According to HSE06, TeSe3O (P1) (-1.5% biaxial strain parallel to (001)) has a computed min. direct gap of 1.937 eV. At the WC level, LiTaTe2 (P63/mmc) shows a formation energy per atom of -0.5 eV/atom. At the SevenNet-0 (machine-learned potential) level, Zr6FeBi2 (P-62m) (remark: without LO-TO splitting) shows a highest optical phonon frequency at Γ of 177 1/cm. According to PBEsol, Ir2Pb5 (C2/c) has a cell volume per atom of 24 Å³ per atom. According to rVV10, C22H18O2 (P-1) (at a pressure of 1 GPa) (remark: doubtful) has an electron effective mass of 7.13 m_e. At the PBEsol level, Mo2N (I41/amd) (+2.4% [110]/[001] shear strain) shows a density of states within about 0.2 eV of the Fermi energy of 0.674 states/eV per atom, an energy relative to the unstrained structure of 1.252 meV/atom and a stress in shear of 1.526 GPa. At the LDA level, PbB2ZrO6 (R-3) shows a cell volume per atom of 12 Å³ per atom. According to MACE-MPA-0 (machine-learned potential), In2Al2P3Sb (R3m) (remark: without LO-TO splitting) has a highest optical phonon frequency at Γ of 418 1/cm. In the lab, Li2O (Fm-3m) shows an optical gap of 6.6 eV (optical absorption). According to DD-PBE0, Li2O (P42/mnm) has a computed bandgap energy of 6.6 eV. At the PET-OMat-S (machine-learned potential) level, Ta2W3Al2 (R-3m) shows an elastic modulus C44 of 25.00 GPa, a ν_VRH of 0.395, a longitudinal acoustic velocity (polycrystalline average) of 4.295 km s⁻¹, a speed of sound (shear waves, polycrystal) of 1.788 km s⁻¹ and a θ_D from the mean sound velocity of 236.7 K. At the r2SCAN level, Zr7Mo (P4/mmm) shows a cell volume per atom of 22 Å³ per atom. According to PBEsol, In4Al2Sb3As3 (P-4m2) (-1.2% biaxial strain parallel to (001)) has a cell volume per atom of 29 Å³ per atom. At the rMS-RPBEl level, CdI2-type SiS2 (P-3m1) (+2.25% shear strain between [0001] and [11-20]) (remark: doubtful) shows an electron effective mass of 0.39 m_e. According to r2SCAN+rVV10, Pb2ZrTiO6 (Pmm2) (-1.5% biaxial strain in the (001) plane) (remark: doubtful) has an electron effective mass of 1.14 m_e. According to HSE06, La2PtSb2 (P63/mmc) (remark: doubtful: the average over energy may be far from the value at the Fermi level itself, and can even change the other way) has a density of states within about 0.2 eV of the Fermi energy of 0.095 states/eV per atom. At the HSE06 level, Au3Ag7 (C2/m) shows a density of states within about 0.2 eV of the Fermi energy of 0.227 states/eV per atom. According to GLLB-SC, Ga2TaSbO8 (Cmmm) (at a pressure of 6 GPa) has a computed min. direct gap of 4.234 eV. According to HSE06, Mn5Sn6 (Immm) (using the Mn5Ga6 cell parameters) (remark: doubtful: it relaxed to a cell whose proportions differ from the given one's by over 8%) has a density of states within about 0.4 eV of the Fermi energy of 0.457 states/eV per atom, a spin polarisation in the vicinity of the Fermi level of -29.22 % and a maximum site-projected spin moment of 3.663 Bohr magnetons. According to HSE06, CaSeO3 (P21/c) has a computed bandgap energy of 5.7 eV. According to r2SCAN-L, Cu2Ni3Sn2 (Cm) has a density of states within about 0.2 eV of the Fermi energy of 0.635 states/eV per atom. At the HISS level, BaPbMnO4 (I4mm) shows a computed bandgap energy of 1.6 eV. At the HSE06 level, NbSbO5 (P4/nmm) shows a theoretical density of 4.919 g cm⁻³, a mean nearest-neighbour distance of 1.835 angstrom, an a of 7.029 angstrom, a unit-cell parameter c of 4.026 angstrom and an average distance from the Sb site to its 4 nearest neighbors of 1.860 angstrom. According to LDA, Cs3TaSe4 (I-42m) (remark: doubtful) has an electron effective mass of 0.83 m_e. According to LDA, Rb2SiH5F (I4mm) has a cell volume per atom of 14 Å³ per atom. At the r2SCAN level, ordered Nb2W2.5Mo0.5 (P4/mmm) (-2.4% strain applied along the [100] axis) shows a unit-cell parameter c of 16.20 angstrom, a theoretical density of 14.00 g cm⁻³, a mean nearest-neighbour distance of 2.767 angstrom, a shortest W nearest-neighbour distance of 2.741 angstrom, a maximum distance from W to its first-shell neighbors of 3.269 angstrom and a mean strain normal to the load axis of 0.681 %. At the r2SCAN level, RhSbS (Pmn21) (+1.5% strain applied along the [100] axis) shows an energy relative to the unstrained structure of 1.772 meV/atom and a uniaxial tensile stress (negative in compression) of 2.066 GPa. According to LDA, K2CaCl4 (I4/mmm) has a computed bandgap energy of 4.3 eV. At the r2SCAN level, Ag3P (Pm-3m) shows an electron effective mass of 0.29 m_e. According to PBEsol, LuF3 (P63/mmc) has a computed bandgap energy of 7.4 eV. At the r2SCAN level, FeInF6 (R-3m) (remark: not the ground state) shows a maximum site-projected spin moment of 4.128 Bohr magnetons. At the AM05 level, Y2PdMn3Al4 (P-4m2) (remark: doubtful: it includes the strain energy of another functional's geometry) shows a formation energy per atom of -0.2 eV/atom. According to PBEsol, NiPd5Si3 (I-4m2) has a density of states within about 0.2 eV of the Fermi energy of 0.492 states/eV per atom, an elastic modulus C11 of 253.4 GPa, an elastic modulus C12 of 142.5 GPa, an elastic modulus C13 of 144.3 GPa, an elastic modulus C33 of 266.1 GPa and an elastic modulus C44 of 45.49 GPa.